DFT results

C6H4ClNO [P21], (100) in-plane biaxial strain of +1% / r2SCAN+D3(BJ) / longest N bond length in the first coordination shell 1.220 Å / εzz (z normal to the (100) plane) -0.572 %
Sr2Pd4As3 [I-4m2], at 6 GPa / mBEEF / theoretical bandgap 0.00 eV
Ta4Fe3 [P6/mmm] / r2SCAN / theoretical bandgap 0.00 eV
KCdCO3H [P-6m2] / PBEsol+D3(BJ) / theoretical bandgap 1.39 eV
ZrSnS2Se2 [Cm], (010) in-plane biaxial strain of -3% / r2SCAN / strain-induced change in total energy 12.73 meV/atom / average in-plane stress (σxx + σyy)/2 (tensile > 0) -2.646 GPa
Ni6RhCo [P4/mmm] / PBEsol / total magnetic moment per atom 0.81 μB/atom
Y6UO12 [R-3] / PBEsol / volume 13.8 Å^3/atom
Nb2Ru3 [I4/mmm] / OFR2 (remark: doubtful: it includes the strain energy of another functional's geometry) / enthalpy of formation -0.13 eV/atom
In2B6N5P3 [P3m1] / HSE06 / theoretical bandgap 0.00 eV
BaMnOsO6 [P312], (0001) in-plane biaxial strain of -3% / HSE06 (remark: doubtful) / maximum site-projected spin moment 2.520 μB
TiTcNiAl [F-43m], on the lattice of TiTcPtAl / mTASK / near-Fermi-level density of states (DOS, window half-width ≈ 0.2 eV) 0.111 states/eV per atom / maximum site-projected spin moment 0.246 μB
NiSn2 [I4/mcm] / MACE-MPA-0 (machine-learned potential) / Hill-averaged shear modulus GH 32.91 GPa / Young's modulus (Voigt–Reuss–Hill average) 88.13 GPa / C11 155.9 GPa / C12 61.96 GPa / C13 63.74 GPa / C33 132.0 GPa
TiAuTl2 [P4/mmm] / HSE06 / near-Fermi-level density of states (DOS, window half-width ≈ 0.2 eV) 0.399 states/eV per atom / Fermi velocity averaged over the Fermi surface 6.222 10⁵ m/s
WMo2CrC4 [Pmm2], 22% unlike-species pairs, Pmm2 ordering / RPA@r2SCAN / E − E(Pmm2 order, 44% unlike pairs) 0.842 meV/atom
La3Pb4 [Immm] / HSE06 / enthalpy of formation -0.63 eV/atom [observed: La3Pb4 (phase not stated): formation enthalpy -448.1 kJ/mol (direct isoperibol calorimetry)]
ZnCuMo2O8 [P-1], at 8 GPa / PBEsol / volume 10.4 Å^3/atom
Au5AsS4 [P-1] / PET-OMat-S (machine-learned potential) (remark: doubtful: it relaxed to a cell whose proportions differ from the given one's by over 8%) / enthalpy of formation 0.04 eV/atom
BaGeAs2O8 [C2/m], (001) in-plane biaxial strain of -1.6% / HSE06 / theoretical minimum vertical band gap 5.129 eV / median optical transition energy E_med 12.40 eV
C24H14N2O2S2 [P21/c] / rVV10 / enthalpy of formation -0.12 eV/atom
RuNi3Si2 [P-6m2] / r2SCAN / volume 11.5 Å^3/atom
Hf2MnFeIr2Al2 [P-4m2] / PBEsol / a 4.338 Å / lattice parameter c 6.123 Å / crystal density 13.06 g/cm³ / average nearest-neighbor distance ⟨dNN⟩ 2.651 Å
α-cobalt [P63/mmc], uniaxial strain ∥ [1-100]: -1.6% / PBEsol+SOC / near-Fermi-level density of states (DOS, window half-width ≈ 0.2 eV) 0.861 states/eV per atom / maximum site-projected spin moment 1.550 μB / magnitude of the largest atomic orbital magnetic moment 0.066 μB [observed: unstrained Co (P63/mmc): ordered moment 1.71 μB (powder, for Co)]
C8H5NiS5 [P21], at a pressure of 6 GPa / PBEsol / total magnetic moment per atom 0.04 μB/atom
MnGaGe [P4/nmm], +1.2% biaxial strain in the (001) plane / WC / strain-induced change in total energy 3.543 meV/atom / average in-plane stress (σxx + σyy)/2 (tensile > 0) 3.011 GPa
Ru6CoAu [Pm-3] / SevenNet-l3i5 (machine-learned potential) (remark: without LO-TO splitting) / highest Γ-point phonon frequency 238 cm⁻¹
BaHfAs2O8 [C2/m] / mBEEF / volume 16.2 Å^3/atom
Ga2Al4Sb5P [P3m1] / r2SCAN / average electron effective mass 0.18 mₑ
C12H10Cl2ZnN2O4 [P-1] / rVV10 (remark: without LO-TO splitting) / highest Γ-point phonon frequency 3130 cm⁻¹
Ti4MnSe8 [R-3m] / PBEsol / total magnetic moment per atom 0.36 μB/atom
HfZr5C6 [P6/mmm] / PBEsol / bulk modulus K 201 GPa
SnGe5 [P21/m], (001) in-plane biaxial strain of +0.5% / r2SCAN / near-Fermi-level density of states (DOS, window half-width ≈ 0.4 eV) 0.050 states/eV per atom / strain-induced change in total energy 0.448 meV/atom / average in-plane stress (σxx + σyy)/2 (tensile > 0) 0.695 GPa
Mg2HgCdTe4 [P3m1] / r2SCAN / volume 34.6 Å^3/atom